{"formula": "AuMn", "sg": "Pm-3m, cubic", "xc": "LDA", "remark": "not the ground state", "volume [A^3/atom]": 15.0}
{"formula": "Ba3CoTa2O9", "sg": "P-3m1", "xc": "r²SCAN", "volume [A^3/atom]": 13.6}
{"formula": "ordered NbAs0.125P0.875", "sg": "C2, monoclinic", "case": "+1.5% uniaxial strain along [100]", "xc": "PBE", "cell parameter a [angstrom]": 4.829, "cell parameter along the b axis [angstrom]": 11.38, "c-axis lattice parameter [angstrom]": 9.507, "density [g cm⁻³]": 6.576, "average nearest-neighbor distance ⟨d_NN⟩ [angstrom]": 2.539, "distance from arsenic to the closest atom in its first coordination shell [angstrom]": 2.600}
{"formula": "LiAlNbP3", "sg": "Ama2, orthorhombic", "xc": "PBEsol", "density [g cm⁻³]": 3.203, "average nearest-neighbor distance ⟨d_NN⟩ [angstrom]": 2.388, "cell parameter a [angstrom]": 4.999, "cell parameter along the b axis [angstrom]": 6.969, "c-axis lattice parameter [angstrom]": 13.08, "mean distance between the niobium site and the 5 closest atoms [angstrom]": 2.460}
{"formula": "wurtzite BN", "xc": "PBE", "calculated direct band gap [eV]": 8.242, "observed": "BN (hexagonal layered, P63/mmc): smallest direct gap = 6.36 eV (film, 300 K, photocurrent excitation spectroscopy)"}
{"formula": "Cs2Pb2Br5I", "sg": "Cmmm, orthorhombic", "xc": "r²SCAN", "calculated electronic band gap [eV]": 1.91}
{"formula": "ordered Bi2S1.5Se1.5", "case": "free-standing 2D crystal", "xc": "HSE06@PBE", "electron affinity [eV]": 4.33}
{"formula": "Mn2Co2V2O9", "sg": "P-3c1, trigonal", "xc": "r²SCAN", "magnetization M [μB/atom]": 1.07}
{"formula": "vacancy-ordered double perovskite K2SnBr6", "sg": "Fm-3m, cubic", "xc": "MACE-MPA-0 (machine-learned potential)", "formation energy per atom [eV/atom]": -1.35, "observed": "K2SnBr6 (phase not stated): formation enthalpy = -1218 kJ/mol (298 K)"}
{"formula": "ordered Al0.25Sc0.75N", "sg": "Pmmm, orthorhombic", "xc": "HSE06", "calculated electronic band gap [eV]": 1.34}
{"formula": "ZnIn5", "sg": "R32, rhombohedral", "case": "+0.5% biaxial strain in the (0001) plane", "xc": "r²SCAN", "DOS within ~0.2 eV of E_F [states/eV per atom]": 0.438, "half-trace of the in-plane stress tensor (compression negative) [GPa]": 0.338}
{"formula": "LiMgPtSn", "sg": "F-43m, cubic", "xc": "optB88-vdW", "remark": "without LO-TO splitting", "highest phonon wavenumber at q = 0 (without LO–TO splitting) [cm^-1]": 336}
{"formula": "ScTaNb2Mn2", "sg": "Imm2, orthorhombic", "xc": "RPBE", "remark": "doubtful: it includes the strain energy of another functional's geometry", "formation energy per atom [eV/atom]": 0.04}
{"formula": "LiPSe2", "sg": "C2/m, monoclinic", "xc": "r²SCAN+D3(BJ)", "volume [A^3/atom]": 20.8}
{"formula": "Cu2AuAl", "sg": "Fm-3m, cubic", "case": "at 2.5 GPa", "xc": "PBEsol", "volume [A^3/atom]": 13.4}
{"formula": "wurtzite AlN", "xc": "r²SCAN+D3(BJ)", "C33 [GPa]": 387.7, "C44 [GPa]": 123.3, "observed": "C33 = 395 GPa (wurtzite), C44 = 125 GPa (wurtzite, 298 K)"}